| Compound | Space group | Functional | Result | expt. |
|---|---|---|---|---|
| GeTe | P63mc | GW (G0W0 from PBE) | theoretical VBM–CBM gap 0.63 eV | GeTe (distorted rock salt, R3m): band gap = 0.6 eV |
| ScCuS₂ | P3m1, trigonal | HSEsol | theoretical Eg^dir 2.634 eV | smallest direct gap = 2.3 eV (optical absorption) |